Computed values

LiPtGe4 in I4/mcm, no spin; r2SCAN meta-GGA; shear modulus: 39 GPa; Young's modulus: 100 GPa
NaFe2O3 in C2/m; r²SCAN+U; net moment: 0.2 μB/atom
KCoS2 in I-4m2; r2SCAN meta-GGA; net moment: 0.0 μB/atom
trilithium tantalate in Pmn21; DFT (PBE); volume: 12 Å³/atom; vs experimental value: Li3TaO4 (C2/c): volume = 9.43 Å³/atom (293 K, diffraction)
LiCrTe2 in P-3m1; r²SCAN+rVV10; density: 5.65 g/cm³; energy above competing phases: -20 meV/atom; cohesive energy: 3.34 eV/atom
Sr2Re6S11 in R-3c; HSE06 hybrid DFT; calculated band gap: 2.1 eV
Ag2SnF6 in P-31m; r2SCAN meta-GGA; net moment: 0.0 μB/atom
Ni9H in I4/mmm, species: H2, start: crystal; r2SCAN meta-GGA (remark: the crystal is unstable); mean energy to give off all its H2: -0.42 eV per molecule